| Crystal | Symmetry | Case | observed | Method | Average volume per atom [Å³/atom] |
|---|---|---|---|---|---|
| Mg-Ir-Pt-Cu compound Mg2IrPtCu4 | I4/mmm, tetragonal | - | - | HSEsol | 13.2 |
| beryllium calcium oxide (BeCa3O4) | I-42m, tetragonal | - | - | r2SCAN meta-GGA | 13.0 |
| ordered Sn0.4375Ge0.375Si0.1875 | Pm, monoclinic | - | - | GFN1-xTB (tight binding) | 27.4 |
| In4HgSeTe2 | P2/m | at 4 GPa | - | HSEsol | 25.2 |
| rubidium potassium sodium phosphide (RbKNaP) | P6_3mc, hexagonal | - | - | r2SCAN0 | 31.9 |
| CGe3 | R-3m, rhombohedral | - | - | HISS | 16.8 |
| ordered In0.25Al0.75P0.25Sb0.75 | R3m, rhombohedral | - | - | mBEEF | 28.2 |
| fcc platinum | - | +1.5% biaxial strain in the (111) plane | unstrained Pt (Fm-3m): volume 15.09 Å³/atom (diffraction) | r2SCAN meta-GGA | 15.5 |
| barium iron oxide (Ba2FeO3) | Immm, orthorhombic | - | - | r2SCAN meta-GGA | 17.5 |
| AlBP2 | P-4m2 | - | - | r2SCAN meta-GGA | 15.8 |
| CaLa2AgAl3Ge2 | Amm2 | - | - | r2SCAN meta-GGA | 22.7 |
| ordered Hf0.8Zr0.2 | I4/m, tetragonal | - | - | r2SCAN+D3(BJ)+SOC | 22.2 |
| Li-Ti-Pd-Tl compound LiTiPdTl | F-43m, cubic | - | - | PET-OMAD-S (machine-learned potential) | 15.9 |
| CGe2Sn | R3m, rhombohedral | - | - | PET-OMAD-S (machine-learned potential) | 19.1 |
| ordered Mg0.6Zn0.4S0.6Se0.4 | R3m, rhombohedral | - | - | CHGNet 0.3.0 (machine-learned potential) | 23.5 |
| LaNiGa3 | I-4m2 | - | - | rMS-RPBEl | 18.6 |